Computed values

LDA predicts that W2NiAl3 (space group R-3m) (on the lattice of Ta2NiAl3) has a mean density of states in a window of roughly ±0.2 eV centred on E<sub>F</sub> of 0.436 states/eV per atom.

r2SCAN predicts that trigonal Cu<sub>2</sub>GaAlO<sub>4</sub> (space group P-3m1) (at p = 8 GPa) has a theoretical band gap of 1.87 eV. Experimentally, CuAl0.5Ga0.5O2 (alloy, R-3m) at ambient pressure has a band gap of 2.84 eV (optical absorption).

GLLB-SC predicts that orthorhombic strontium peroxide (space group Immm) has a theoretical lowest direct band-gap energy E<sub>dir</sub> of 4.963 eV.

PBEsol predicts that Ba3La4Se9 (space group R3) has a total (electronic + ionic) dielectric constant of 14.7.

r2SCAN gives hexagonal Y<sub>3</sub>Al<sub>4</sub>Ge<sub>2</sub> (space group P-62m) a room-temperature resistivity of 93.9 micro-ohm cm.

PET-OMat-S (machine-learned potential) predicts that tetragonal Sc<sub>3</sub>PdAg<sub>2</sub> (space group P4/mmm) has an isotropic shear modulus μ (Hill approximation) of 27.44 GPa, an aggregate Young's modulus Y (VRH) of 74.43 GPa, an elastic tensor component C<sub>11</sub> of 106.9 GPa, an elastic tensor component C<sub>12</sub> of 74.63 GPa, an elastic tensor component C<sub>13</sub> of 76.98 GPa and an elastic tensor component C<sub>33</sub> of 103.9 GPa.

GW (G₀W₀@PBEsol) gives monoclinic barium cyanamide (space group C2/m) a theoretical band gap of 4.45 eV.

PBEsol predicts that PdCu3 (space group I4/mmm) has a mean density of states in a window of roughly ±0.2 eV centred on E<sub>F</sub> of 0.336 states/eV per atom, an avg. Fermi velocity v<sub>F</sub> of 7.784 10⁵ m/s, an unscreened plasma energy averaged over polarisation directions of 7.041 eV, an unscreened plasma energy in the basal plane of 6.821 eV, an unscreened plasma frequency along c of 7.462 eV and a bulk resistivity × MFP, directional mean of 8.636 10⁻¹⁶ Ω m².

PBEsol gives Ca2Co3Au (space group R-3m) (+2% biaxial strain in the (10-10) plane, other dimensions held) (remark: without LO-TO splitting) a highest Γ-point phonon frequency of 235 cm-1.

HSE06 predicts that rhombohedral SrVF<sub>6</sub> (space group R-3m) ((11-20) plane strained biaxially by +2%, remaining dimensions unchanged) has a magnetization M of 0.12 Bohr magnetons per atom.

optB86b-vdW gives Sn2Ge4Se2Te3S (space group Cm) (remark: doubtful: it includes the strain energy of another functional's geometry) a formation energy per atom of -0.27 eV atom⁻¹.

r2SCAN predicts that monoclinic RbLiZnS<sub>2</sub> (space group C2/c) (biaxially strained by +1.5% in the (100) plane) has a theoretical band gap of 3.21 eV.

LDA predicts that rhombohedral BSeF (space group R3m) has a directionally averaged hole effective mass (harmonic mean) of 0.334 m_e, an isotropic shear modulus μ (Hill approximation) of 29.25 GPa, an aggregate Young's modulus Y (VRH) of 72.03 GPa, an elastic tensor component C<sub>11</sub> of 179.5 GPa and an elastic tensor component C<sub>12</sub> of 30.10 GPa.

PBEsol gives Ba2AlTaO6 (space group Fm-3m) (remark: without LO-TO splitting) a highest Γ-point phonon frequency of 780 cm-1.

HSE06 gives Hf5Mo (space group Cmmm) a formation energy per atom of 0.03 eV atom⁻¹.

revPBE0 predicts that Mg3N2 (space group P63/mmc) has a theoretical lowest direct band-gap energy E<sub>dir</sub> of 3.228 eV. In the lab, Mg3N2 (anti-bixbyite, Ia-3) shows a band gap of 2.8 eV.

r2SCAN predicts that orthorhombic VCrPt<sub>4</sub> (space group Pmmm) (remark: doubtful; without LO-TO splitting) has a highest Γ-point phonon frequency of 236 cm-1.

r2SCAN+D4 predicts that rhombohedral lithium hydride (space group R3m) has a softest optical mode frequency at q = 0 (negative if unstable) of 209.4 cm-1, an average ε<sub>∞</sub> of 3.748, a directionally averaged long-wavelength refractive index of 1.936 and an optical birefringence (extraordinary minus ordinary) of 0.021. In the lab, LiH (Fm-3m) shows an electronic permittivity of 3.6 (low temperature) and a refractive index of 1.9847 (at 589.2 nm, 298 K, prism refraction).

HSE06 predicts that TaGe2 (space group I4/mmm) (remark: without LO-TO splitting) has a highest Γ-point phonon frequency of 232 cm-1.

HSE06 gives SiC (space group P63/mmc) a mean density of states in a window of roughly ±0.2 eV centred on E<sub>F</sub> of 0.048 states/eV per atom.

r2SCAN predicts that hexagonal tungsten phosphide (space group P6<sub>3</sub>/mmc) (wurtzite starting geometry) has a ρ<sub>0λ</sub> within the basal plane of 8.661 10⁻¹⁶ Ω m², a bulk resistivity × MFP, c direction of 6.285 10⁻¹⁶ Ω m² and an energy per atom referenced to the Pnma structure of 653.6 meV atom⁻¹.

SevenNet-l3i5 (machine-learned potential) gives orthorhombic Cs<sub>2</sub>Mn<sub>4</sub>Se<sub>3</sub>S (space group Amm2) (remark: not the ground state; doubtful: it relaxed to a cell whose proportions differ from the given one's by over 8%) a softest optical mode frequency at q = 0 (negative if unstable) of 25.96 cm-1.

PBEsol predicts that pyrite-type SnO2 (space group Pa-3) (+1% uniaxial strain along [111]) has an E(ε) − E(0) of 0.971 meV atom⁻¹ and a uniaxial tensile stress (negative in compression) of 2.795 GPa.

BEEF-vdW gives cubic lithia (space group Fm-3m) a cell volume per atom of 8.3 Å³ per atom. Experiment gives Li2O (Fm-3m) a volume of 8.23 Å³/atom (diffraction).

revPBE0 gives Ba6Se3Te2S (space group C2/m) an isotropic shear modulus μ (Hill approximation) of 20.25 GPa, an aggregate Young's modulus Y (VRH) of 50.53 GPa, a highest zone-center phonon frequency of the computed cell of 174.2 cm-1, a mixing enthalpy with respect to P4/mmm Ba<sub>2</sub>SeTe and P4/mmm Ba<sub>2</sub>SeS of 1.663 meV atom⁻¹, a polycrystalline Poisson's ratio ν (Hill average) of 0.248 and a longitudinal wave speed c<sub>L</sub> in a polycrystal of 3.559 km s⁻¹.

PBEsol predicts that trigonal In<sub>4</sub>P<sub>2</sub>AsSb (space group P3m1) ((0001) plane strained biaxially by -3%, remaining dimensions unchanged) (remark: without LO-TO splitting) has a highest Γ-point phonon frequency of 332 cm-1.

PET-OMat-S (machine-learned potential) gives trigonal Au<sub>2</sub>ZrP<sub>2</sub> (space group P-3m1) (remark: without LO-TO splitting) a highest Γ-point phonon frequency of 283 cm-1.

PBEsol predicts that hexagonal Ag<sub>3</sub>Zn (space group P6<sub>3</sub>/mmc) has a phonon-limited in-plane resistivity ρ<sub>ab</sub> at room temperature of 5.247 micro-ohm cm, a phonon contribution to the c-axis resistivity at room temperature of 3.713 micro-ohm cm, an electron-phonon interaction constant lambda of 0.271 and an electronic mean free path at room temperature of 21.67 nm.

B3LYP predicts that trigonal MnNiPdO<sub>6</sub> (space group P312) has a magnetization M of 0.33 Bohr magnetons per atom.

PBEsol+DMFT gives tetragonal Ti<sub>2</sub>HfNbC<sub>4</sub> (space group P4mm) a theoretical band gap of 0.00 eV.

r2SCAN gives VRuPtAu (space group Pmmm) (remark: doubtful) a longest V bond length in the first coordination shell of 2.799 Å.

LDA predicts that triclinic TlVOBr<sub>3</sub>Cl (space group P1) has an isotropic shear modulus μ (Hill approximation) of 16.72 GPa, an aggregate Young's modulus Y (VRH) of 41.80 GPa and a polycrystalline Poisson's ratio ν (Hill average) of 0.250.